GGA-PBEsol gives rhombohedral double perovskite Ba2BiTaO6 (biaxially strained by +1% in the (0001) plane) an E(ε) − E(0) of 2.100 meV/atom and a mean in-plane stress (negative in compression) of 2.318 GPa.

GGA-PBE gives Y2GeO5 (C2/c, #15) (biaxially strained by -0.8% in the (001) plane) a lattice constant a of 14.81 Å, a length of lattice vector b of 6.865 Å, a unit-cell parameter c of 10.68 Å, a ρ of 4.732 g cm⁻³, a ⟨dNN⟩ of 1.930 Å and a shortest Ge–neighbor distance in the first coordination shell of 1.757 Å. In the lab, Y2GeO5 (C2/c) shows b = 6.829 Å (300 K, powder XRD, on the paper's own axes). In the lab, unstrained Y2GeO5 (phase not stated) shows a density of 4.83 g/cm³.

GGA-PBEsol gives AgWO3 (Pm-3m) a formation energy per atom of -1.49 eV/atom.

GGA-PBE gives LiTaF3 (R-3, #148) (remark: doubtful: the gap is so narrow that the bands may be inverted) a CBM effective mass of 0.18 mₑ.

PET-OMat-S (machine-learned potential) gives MnCo2Pd (P4mm, #99) (ε_[110] = +1%, uniaxial) a volume per atom of 12.9 Å3/atom.

HSE03 gives a 2D sheet of BiScTe3 (remark: doubtful) a CBM depth below vacuum of 3.39 eV.

SCAN gives GdCo2GeSi (I4mm, #107) a magnetic moment of 1.43 μB per atom.

GGA-PBEsol gives Sr2ZrHfO6 (I4/m, #87) a ρ of 6.605 g cm⁻³, a ⟨dNN⟩ of 2.175 Å, a lattice constant a of 5.726 Å, a unit-cell parameter c of 8.297 Å and a minimum Zr–neighbor distance d_min of 2.081 Å.

r²SCAN+rVV10 gives HfNb4N5 (Immm) a density of states N(E) averaged over approximately EF ± 0.2 eV of 0.337 states/eV per atom.

PBE+D3(BJ) predicts that AlGa3P4 (P-43m, #215) (biaxially strained by +1.5% in the (001) plane) has a theoretical energy band gap of 1.42 eV.

AM05 gives MnFePt6 (P4/mmm, #123) (remark: doubtful: it includes the strain energy of another functional's geometry) a formation energy per atom of -0.20 eV/atom.

PBE+D3(BJ) gives SnGe2SiO8 (C2) a harmonic mean of the directional hole effective masses of 3.270 mₑ.